DFT results

We ran GGA-PBEsol on MgC2 in P42/mnm (-0.5% biaxial strain in the (001) plane) and found that its cell volume per atom is 12.5 Å³ per atom.
When potassium indium gallium sulfide (K2InGaS4) in No. 82 is calculated with r²SCAN, the cell volume per atom is 27.1 Å³ per atom.
When Ca2AgCd intermetallic in No. 123 is calculated with PET-OMat-S (machine-learned potential), the cell volume per atom is 27.3 Å³ per atom.
We ran HSE on ordered ZnS0.25Se0.75 in No. 47 and found that its cell volume per atom is 18.3 Å³ per atom.
When lead selenide (PbSe2) in No. 140 (under 1 GPa) is calculated with SOGGA, the cell volume per atom is 25.3 Å³ per atom.
When ordered Ga0.5Al0.5As in No. 25 is calculated with r²SCAN, the cell volume per atom is 22.8 Å³ per atom.
We ran rigid-ion Morse (force field) on ordered Mg0.75Zn0.25O in No. 166 (+1.6% strain applied along the [1-100] axis) and found that its cell volume per atom is 9.5 Å³ per atom.
We ran GGA-PBEsol on gallium lead oxide (GaPbO3) in No. 162 and found that its cell volume per atom is 15.9 Å³ per atom.
When TiNbAl6 intermetallic in No. 65 is calculated with r2SCAN-L, the cell volume per atom is 15.6 Å³ per atom.
When CuIn2 in Fm-3m is calculated with HSE, the cell volume per atom is 21.3 Å³ per atom.
When In3Al2AsN2P2 in No. 8 is calculated with r²SCAN, the cell volume per atom is 19.2 Å³ per atom.
When ScIrPdIn intermetallic in No. 119 is calculated with HSE, the cell volume per atom is 16.9 Å³ per atom.
When unstrained ZnTe (F-43m) is measured, the volume is 28.08 Å³/atom (diffraction). We ran GGA-PBEsol on sphalerite ZnTe (-0.8% strain applied along the [111] axis) and found that its cell volume per atom is 27.8 Å³ per atom.
When Nb2Co intermetallic in No. 139 is calculated with N12, the cell volume per atom is 15.2 Å³ per atom.
We ran GGA-PBEsol on lithium platinum oxide (Li2PtO3) in No. 12 (under 5 GPa) and found that its cell volume per atom is 8.9 Å³ per atom.
When Cu2SnTe3 in Imm2 is calculated with r²SCAN, the cell volume per atom is 28.7 Å³ per atom.